DFT results

Ca(OH)2 [P-3m1] was studied in HSEsol, where its mean atomic volume equals 10.5 Å³ per atom. In the lab, it shows a volume of 10.96 Å³/atom (298 K, diffraction).

Within revPBE, ThRh3 [Pm-3m] is found to have a mean atomic volume of 17.8 Å³ per atom. In experiments on ThRh3 (Pm-3m), the volume is 18.17 Å³/atom (diffraction).